Formula  Symmetry  System  Functional  Remark  Result  observed
second transition state in the aqueous oxidation of the Si-Si bond of Si(OH)2-Si on an edge of a ten-atom cage cut from silicon and capped with H, as on a (100) face (a cluster model of silicon) by H2O2  -  3 further explicit waters, etchant at 1 mol/L, multistep oxidation; at this point: Si-O forms, Si-Si breaks, O-O breaks and 2 H transfers  B3LYP-D4/C-PCM  -  Si–Si distance to the leaving group 2.512 Å; magnitude of the imaginary wavenumber 198 1/cm  -
WSi2(110)/wz-GaN(0001)/WSi2(110) stack in short circuit  -  8 cation planes thick, tetragonal WSi2 strained to fit the film, abrupt single-domain model, planes counted from the interface that the polarization points away from  r2SCAN+rVV10  not checked against measurements; the electrode is strained by up to 6.1%; an electrode reconstructed  layer-averaged cation Bader charge (cation layer 7) 1.61 e; layer-averaged cation Bader charge (cation layer 8) 1.27 e  -
the gas-phase reaction Hf(MeCp)2(CH3)2 + Si(NH2)4 → Hf(MeCp)2(CH3)(NH2) + Si(CH3)(NH2)3  -  second reactant: a molecular model of an amino group; surface modeled: silicon nitride  transition-state theory with Eckart tunneling on ωB97M-V//ωB97X-D3(BJ)  not checked against measurements; another of the model's groups binds in the highest saddle, which may lie too low; part of the path wasn't followed, so the barrier may be higher  log₁₀ reaction probability per collision (100 °C, high-pressure limit) -20.1; log₁₀ reaction probability per collision (200 °C, high-pressure limit) -17.5; log₁₀ reaction probability per collision (300 °C, high-pressure limit) -15.8; log₁₀ reaction probability per collision (400 °C, high-pressure limit) -14.6  -
gaseous SiF(NMe2)2⁺  -  singlet, cation of: bis(dimethylamido)fluorosilicon  ωB97X-D3(BJ)  -  distance between Si and F 1.561 Å; Si(center)–N(ligand) distance 1.637 Å; F–Si–N angle 116 deg; θ(N–Si–N) 129 deg  -
reactant complex of the gas-phase insertion TiCpCl3 + SiH2 → Ti(SiH2Cl)CpCl2  -  singlet  PW6B95-D3(BJ)//ωB97X-D3(BJ)  not checked against measurements  H(298 K) − ΣH(free reactants, 298 K) -99.9 kJ mol⁻¹  -
low quartz (SiO2)  -  carbon interstitial, net spin 1 μB at charge -1 and 0 μB at charge -2  HISS + one-dimensional multiphonon theory with HSE06 coupling  the repulsion is overstated; depends on where the coupling is taken; such values missed their lab check badly, and real capture can be far faster  electron capture cross section by direct multiphonon emission at 300 K for the defect in charge state -1 1.5e-20 cm²  -
short-circuited Mo(110)/Hf0.5Zr0.5O2(001)/Mo(110) capacitor with a polar Pca2_1 film  -  8 cation planes thick, ordered alloy, bcc Mo strained to fit the film, abrupt single-domain model, polarization counted from cubic fluorite, with 1/2 O removed and 1/2 F added for each outermost cation at its top interface, polarized away from the top interface  RPBE on r2SCAN+rVV10 geometries  not checked against measurements; includes any change in the interface's reconstruction  energy change from the stoichiometric interface (relative to O2 and F2 at 0 K, uncorrected) 0.33 eV per O replaced  -
slab of GaN with SiO2-covered polar faces  -  N atom (bonded to 1 H at 1.01 Å and 3 Ga at 1.96 to 1.97 Å; bonded to the added H; 3.7 Å into the GaN from the interface at the Ga face (0001) of GaN) at interstitial H (charge +1; 4.7 Å into the GaN from the interface at the Ga face (0001) of GaN) in a stack  PBEsol ΔSCF on HSE06 geometries  atoms' shifts narrowly missed their lab check; one small model of the interface  N 1s binding energy minus its average over interior sites of the GaN without the defect 1.04 eV; initial-state term of the N 1s XPS chemical shift, measured from the mean peak position within the GaN layer of the defect-free model 0.69 eV; N 1s core-level shift due to final-state screening, measured from the interior average of the GaN with the defect absent 0.35 eV  -
SrAg2Si2  I4/mmm, No. 139  -  RPBE  -  lattice constant a 4.4664 Å; length of lattice vector c 10.6416 Å  a = 4.383, c = 10.464 Å (X-ray powder diffraction)
gaseous As(OH)⁻  -  doublet, anion of: hydroxoarsenic  ωB97X-D3(BJ)  -  distance between As and O 1.878 Å  -
Σ3 (7 7 -11)/(-5 -5 13)[1-10] asymmetric tilt grain boundary in fcc Rh  -  -  PBEsol + Landauer transport  the same calculation in r2SCAN missed its lab check  resistance–area product (RA) 0.438 fΩ m²; mean probability of electron backscattering into the (7 7 -11) grain for incidence from that grain 49.1 %; mean probability of electron backscattering into the (-5 -5 13) grain for incidence from that grain 51.0 %; Landauer–Büttiker conductance per unit area 1.144 ×10¹⁵ S/m²  -
lanthanum and tantalum co-doped Hf0.5Zr0.5O2, antipolar orthorhombic phase (Pbca), at 3.12% and 3.12% of cation sites, respectively  -  stress-free, one quasi-random Hf15Zr15LaTaO64 cell  DFT (PBEsol)  not checked against measurements  energy above the polar orthorhombic phase (Pca2_1) -14.2 meV per formula unit  -
(0001) surface of ruthenium with all fcc hollow sites occupied by hydrogen atoms  -  reaction aniline → C6H6N* + H* (by C-H scission), 1.01 nm² cell  rev-vdW-DF2//r2SCAN+rVV10  not checked against measurements  ΔE, separated reactants → adsorbed products, annealed surface 1.28 eV  -
transition state for diffusion of H into the Si-terminated tetragonal MoSi2(112) surface  -  1.2 H atoms/nm², between its most stable site on the surface and that up to 2.15 Å deep  rev-vdW-DF2  -  maximum atomic displacement d_max in the host 0.39 Å; energy penalty for host lattice deformation 0.58 eV  -
adsorbed TiCl4 on a fluorinated monoclinic HfO2 (-111) surface carrying 18.3 F atoms per nm²  -  coverage 0.76 per nm², intact  r2SCAN+rVV10  partly dissociated, with a bond stretched by over 18%; the surface is metastable, as it has a lower form; a bond of the surface opens  length of the shortest adsorbate-to-surface Cl-Hf bond 2.46 Å; length of the shortest adsorbate-to-surface Ti-F bond 2.07 Å; largest Δr(Ti–Cl) upon adsorption 0.558 Å  -
gas-phase reaction Rh(Me-amd)(cod) → Rh(Me-amd) + cod  -  Me-amd: N,N'-dimethylacetamidinato, cod: 1,5-cyclooctadiene  PBE0-D3(BJ)  -  d_min(Rh-C) to the leaving ligand in the reactant 2.092 Å; longest Rh–C distance to the leaving group in the reactant 2.115 Å; total WMBO to the leaving ligand 2.00; q_Bader(leaving ligand) in the reactant -0.16 e; unrelaxed electronic dissociation energy 481 kJ mol⁻¹  -